DFT results

We ran GGA-PBEsol on AlB2N2P [I-4m2] and found that its elastic stiffness constant C13 is 136.7 GPa, its elastic stiffness constant C33 is 397.9 GPa, its elastic stiffness constant C44 is 198.4 GPa, its Poisson's ratio (Hill) is 0.195, its calculated Vickers hardness (empirical relation) is 25.03 GPa and its isotropic aggregate VP is 11.70 km/s.
We ran GGA-PBE on CaF2-type cobalt disilicide (under 10 GPa) and found that its density of electronic states g(E) within roughly 0.2 eV on either side of the Fermi level is 0.329 states/eV per atom and its Fermi velocity averaged over the Fermi surface is 7.648 10⁵ m/s.
When SnSi5 [I-4m2] (-1.5% biaxial strain in the (001) plane) is calculated with DFT-LDA, the volume per atom is 21.5 Å³/atom.
We ran GGA-PBEsol on AlBN2 [P3m1] (-0.75% uniaxial strain along [1-100]) and found that its volume per atom is 8.2 Å³/atom.
We ran GGA-PBE on silicon (under 2 GPa) (remark: without LO-TO splitting) and found that its top zone-centre optical mode is 513 cm^-1. Experimentally, Si (diamond cubic, Fd-3m) at ambient pressure has a highest zone-centre phonon of 520 cm⁻¹ (single crystal, micro-Raman).
We ran GW (G₀W₀@PBE) on tetragonal rutile tin dioxide (rutile-type starting structure) and found that its calculated lowest direct bandgap is 2.224 eV. As measured, it has a band gap of 3.6 eV (n-type).
We ran GGA-PBE on fluorite calcium fluoride and found that its volume per atom is 14.0 Å³/atom. Experimentally, it has a volume of 13.59 Å³/atom (298 K, diffraction).
We ran GGA-PBEsol on TaMo2CN2 [P3m1] and found that its room-temperature resistivity is 29.7 uOhm cm.